DFT results

r2SCAN+rVV10 predicts that the Cu3Ge (100)/Rb2PtC2 (11-20) interface (remark: this method failed a lab check: work of separation) has a work of separation of 0.869 J/m2.

HSE06 with r2SCAN's spin-orbit shift gives PtS2/W0.25Mo0.75Te2 bilayer a calculated band gap of W0.25Mo0.75Te2 of 1.33 eV and a calculated band gap of PtS2 of 2.62 eV.

r2SCAN+rVV10 with HSE06 band edges predicts that the Bi12SiO20 (100)/tetragonal ZrO2 (001) heterojunction, lattice match 2 has a ΔEv (Bi12SiO20 relative to ZrO2) of 1.01 eV and a ΔEc (Bi12SiO20 relative to ZrO2) of -1.31 eV.

r2SCAN+rVV10 gives the SrPd2 (111)/In2Ge2O7 (110) interface a shortest nearest-neighbour distance across the interface of 2.11 Å and an interface dipole potential of -2.14 eV.

r2SCAN+rVV10 predicts that the CoGa3 (001)/TiN (100) interface has a work of separation of 1.79 J/m2, a shortest nearest-neighbour distance across the interface of 2.04 Å and a CPD of 1.95 eV.

r2SCAN+rVV10 predicts that the Sr (0001)/SrCuAs (11-20) interface has a shortest nearest-neighbour distance across the interface of 3.16 Å and an interface dipole potential of -0.493 eV.

r2SCAN+rVV10 gives the SrBiO3 (010)/BAs (110) interface a work of separation of 2.21 J/m2, a shortest nearest-neighbour distance across the interface of 1.33 Å and an interface dipole potential of -0.568 eV.

r2SCAN+rVV10 predicts that the Li (110)/Ag (111) interface has a work of separation of 1.67 J/m2, a shortest nearest-neighbour distance across the interface of 2.52 Å and a CPD of -1.31 eV.

r2SCAN+rVV10 gives YOI on TiNBr an interfacial binding energy (Eb) of 10.4 meV/Å², a d_int of 3.67 Å and an interface dipole energy of 0.00213 eV.

r2SCAN+rVV10 gives WSTe/W0.25Mo0.75Te2 bilayer an interfacial binding energy (Eb) of 17.7 meV/Å², a d_int of 3.94 Å and an interface dipole energy of -0.0665 eV.

r2SCAN+rVV10 gives the HoHg (110)/Ba3MgNb2O9 (11-20) interface (remark: this method failed a lab check: work of separation) a work of separation of 1.66 J/m2.

r2SCAN+rVV10 predicts that C40 tantalum digermanide has an average volume per atom of 15.9 A^3/atom. Experimentally, it has a volume of 15.79 Å³/atom (diffraction).